First-principles data

ilmenite-type LiNbO3 (R-3) by rev-vdW-DF2 → volume 11.2 Å³ per atom; vs measured: volume = 11.26 Å³/atom (diffraction)
lithium magnesium germanate (Pmn21, no. 31) by DFT-r2SCAN → volume 10.7 Å³ per atom
lithium ditungstate (P-1, no. 2) by DFT-r2SCAN → volume 12.4 Å³ per atom; vs measured: volume = 12.26 Å³/atom (diffraction)
CoZnGa (P4/nmm, no. 129) by DFT-r2SCAN → volume 12.7 Å³ per atom